Calculated properties

Q: What does LAK give for Pt (Fm-3m) (at 8 GPa)?
A: The calculated energy band gap is 0.0 eV.
Experiment gives Pt (Fm-3m) at ambient pressure a band gap of 0 eV (a metal, no gap).

Task: estimate the GGA-PBE result for BiRuO3 (R3m) (on the lattice of BiAlO3).
Answer: calculated energy band gap 0.0 eV

Task: estimate the rev-vdW-DF2 result for BiSbTe3 (R3m) (-0.75% biaxial strain in the (0001) plane) (remark: doubtful: the gap is so narrow that the bands may be crossed or inverted).
Answer: calculated energy band gap 0.1 eV

Task: estimate the r²SCANh result for 4H-stannic sulfide.
Answer: calculated energy band gap 1.9 eV
As measured, SnS2 (P63mc) has a band gap of 2.22 eV (4-layer polytype, optical absorption).

Task: estimate the DFT-LDA result for Zr2S3Se (P3m1).
Answer: calculated energy band gap 0.4 eV

Task: estimate the HSE result for Sr2TiSnO6 (P4/mmm) (on the lattice of Ba2TiSnO6).
Answer: calculated energy band gap 3.2 eV

Task: estimate the r²SCAN result for a free-standing 2D crystal of Ge2PBr (+1% biaxial strain in its plane).
Answer: calculated energy band gap 1.4 eV

Q: What does GGA-PBEsol give for a sheet of CdCl2?
A: The calculated energy band gap is 4.0 eV.

Q: What does GGA-PBEsol give for Li4NiPdAs4 (C2/m) (+0.5% biaxial strain in the (001) plane)?
A: The calculated energy band gap is 0.0 eV.

Task: estimate the HSE result for a sheet of PbSnO2.
Answer: calculated energy band gap 3.3 eV

Task: estimate the HSE result for ZrPCl (P-4m2).
Answer: calculated energy band gap 1.3 eV

Q: What does B3LYP give for phenacite-type trigermanium tetranitride (+2.25% uniaxial strain along [1-100])?
A: The calculated energy band gap is 3.9 eV.

Q: What does WC give for In2GaAs3 (P3m1) (+1.5% biaxial strain in the (0001) plane) (remark: doubtful: the gap is so narrow that the bands may be crossed or inverted)?
A: The calculated energy band gap is 0.0 eV.

Q: What does HSE give for rhombohedral BiFeO3 (R3c)?
A: The calculated energy band gap is 3.3 eV.

Q: What does HSE06@PBE give for Ga3P2N (Cmc21) (+0.8% uniaxial strain along [001])?
A: The calculated energy band gap is 2.4 eV.

Task: estimate the GGA-PBE result for ScTaFe3Pt3 (P-4m2) (-1% biaxial strain in the (001) plane).
Answer: calculated energy band gap 0.0 eV

Task: estimate the revTPSS result for MnSbO3 (R3m) (-3% biaxial strain in the (0001) plane).
Answer: calculated energy band gap 0.0 eV

Task: estimate the r²SCAN result for ZrFe2C (Fm-3m) (on the lattice of TiFe2C).
Answer: calculated energy band gap 0.2 eV

Q: What does GGA-PBE give for Hf3N4 (I-43d) (+2.4% biaxial strain in the (001) plane)?
A: The calculated energy band gap is 1.9 eV.
Experimentally, unstrained Hf3N4 (cubic Th3P4 type, I-43d) has a band gap of 1.8 eV (nearly direct; spectroscopy combined with theory, soft X-ray spectroscopy).

Task: estimate the GGA-PBE result for Pb3Se2Te (C2/c) (-2.4% biaxial strain in the (100) plane).
Answer: calculated energy band gap 0.2 eV

Task: estimate the GGA-PBEsol result for FeNiP2I2 (Pm) (at 6 GPa).
Answer: calculated energy band gap 0.0 eV

Q: What does PW91 give for a free-standing 2D crystal of molybdenum(IV) telluride?
A: The calculated energy band gap is 1.1 eV.

Task: estimate the GGA-PBEsol result for CoNiGeSi (Pmc21) (+3.6% shear strain between [001] and [100]).
Answer: calculated energy band gap 0.0 eV

Q: What does GGA-PBEsol give for MgZn2O3 (C2/m) (-1.5% biaxial strain in the (001) plane)?
A: The calculated energy band gap is 1.6 eV.
Measurements on MgZn2O3 (alloy, P63mc) find a band gap of 3.99 eV (film, optical transmission).

Q: What does HSE06@PBE give for InGa6AlN8 (Pm) (+0.5% biaxial strain in the (010) plane)?
A: The calculated energy band gap is 2.6 eV.

Q: What does rev-vdW-DF2 give for SbGaSe2Te (P3m1)?
A: The calculated energy band gap is 0.0 eV.

Q: What does GW (G0W0 from PBE) give for ScB2AlN4 (P-42m)?
A: The calculated energy band gap is 3.3 eV.

Task: estimate the GGA-PBEsol result for a free-standing 2D crystal of In4Ga2Se5S (+0.75% biaxial strain in its plane).
Answer: calculated energy band gap 1.6 eV

Task: estimate the GW (G0W0 from PBE) result for Zn2SSe (P-4m2).
Answer: calculated energy band gap 2.5 eV

Task: estimate the mBJ result for Sn3Ge3N8 (Pm).
Answer: calculated energy band gap 1.9 eV

Task: estimate the r²SCAN result for WNb3 (P4/mmm) (+0.8% biaxial strain in the (100) plane).
Answer: calculated energy band gap 0.0 eV

Q: What does GGA-PBEsol give for Nb3WMo3 (R3m) (+2% biaxial strain in the (0001) plane)?
A: The calculated energy band gap is 0.0 eV.